Simulation summary

Co2 Cs2 O5 (R-3m) by r2SCAN+U -> atomic volume 23 Å3/atom
Cd1 Sr2 (I4/mmm) by r²SCAN -> atomic volume 40 Å3/atom
Eu1 Ni1 Sn2 (Cmcm) by r²SCAN -> atomic volume 23 Å3/atom
O8 Re2 Sr1 (I4/m) by optB86b-vdW -> atomic volume 20 Å3/atom
beta-CaB4O7 by r²SCAN -> atomic volume 8 Å3/atom
Pd3 Sb1 (I4/mcm) by r²SCAN -> atomic volume 17 Å3/atom
Cu1 Hf1 Se3 Tl1 (Cmcm) by r2SCAN+rVV10 -> atomic volume 23 Å3/atom
Ca1 F6 Sn2 (P-1) by r2SCAN+rVV10 -> atomic volume 16 Å3/atom [measured: volume = 16.73 Å³/atom (diffraction)]
Au1 S3 Ta1 (Cmcm) by r²SCAN -> atomic volume 19 Å3/atom
C1 Nb1 Ti1 (P3m1) by r2SCAN+rVV10 -> atomic volume 14 Å3/atom
Ga1 H4 Na1 (I41/a) by r²SCAN -> atomic volume 12 Å3/atom [measured: Ga1 H4 Na1 (Cmcm): volume = 13.32 Å³/atom (diffraction)]
Li2BaCdAs2 (P3m1) by r²SCAN -> atomic volume 23 Å3/atom
La2 O5 Te1 (P-1) by PBE -> atomic volume 16 Å3/atom
Ir1 O6 U1 (R-3) by r2SCAN+U -> atomic volume 14 Å3/atom
Ga1 Nb1 O6 Ra2 (Fm-3m) by r²SCAN -> atomic volume 14 Å3/atom
Al2 O8 P1 V1 (C2) by r2SCAN+U -> atomic volume 17 Å3/atom
Ca1 O3 Ti1 (Fd-3m) by r²SCAN -> atomic volume 13 Å3/atom [measured: Ca1 O3 Ti1 (Pnma): volume = 11.18 Å³/atom (diffraction)]
Rb2GeBr4 (I4/mmm) by r²SCAN -> atomic volume 37 Å3/atom
Ca12 Ni2 Sb3 (I4/mmm) by r²SCAN -> atomic volume 30 Å3/atom
CsLaS2 (P63/mmc) by r2SCAN+rVV10 -> atomic volume 32 Å3/atom
B4 La1 Ni3 Ru1 (P-1) by PBE -> atomic volume 12 Å3/atom
Ca1 Fe3 O13 P3 (P21/m) by r2SCAN+U -> atomic volume 12 Å3/atom [measured: volume = 11.91 Å³/atom (293 K, diffraction)]
Ag3 As1 Hg1 O4 (P1) by HSE06+D3 -> atomic volume 15 Å3/atom
C7 I2 O3 Sr2 (Amm2) by r2SCAN+rVV10 -> atomic volume 18 Å3/atom
HgSe (P43) by r²SCAN -> atomic volume 39 Å3/atom [measured: HgSe (F-43m): volume = 28.07 Å³/atom (diffraction)]
Al1 Cs1 F4 (P4/mmm) by HSE06 -> atomic volume 15 Å3/atom [measured: Al1 Cs1 F4 (P-62m): volume = 16.12 Å³/atom (diffraction)]
As2 Be2 Li1 Na1 (P-3m1) by r2SCAN+rVV10 -> atomic volume 17 Å3/atom
Ag2 S3 Zr1 (C2/m) by HSEsol -> atomic volume 19 Å3/atom
Co1 Ge2 Li1 O6 (C2/c) by r2SCAN+U -> atomic volume 10 Å3/atom
RbHoCl4 (P2/c) by r²SCAN -> atomic volume 35 Å3/atom
Ca2 Ge1 O6 Ti1 (I4/m) by HSE06 -> atomic volume 11 Å3/atom
Ba2 Bi1 Cs2 I3 (R-3m) by r2SCAN+rVV10 -> atomic volume 51 Å3/atom